DFT results

W2Al3Si (C2221), (110) surface by r2SCAN meta-GGA -> E$_{vac}$ − E$_F$ 4.1 eV
(111) L12 TiPt$_3$ surface by r2SCAN meta-GGA -> E$_{vac}$ − E$_F$ 5.2 eV; vs experiment: work function 5.02 eV (single crystal, (111) face, ultraviolet photoelectron spectroscopy)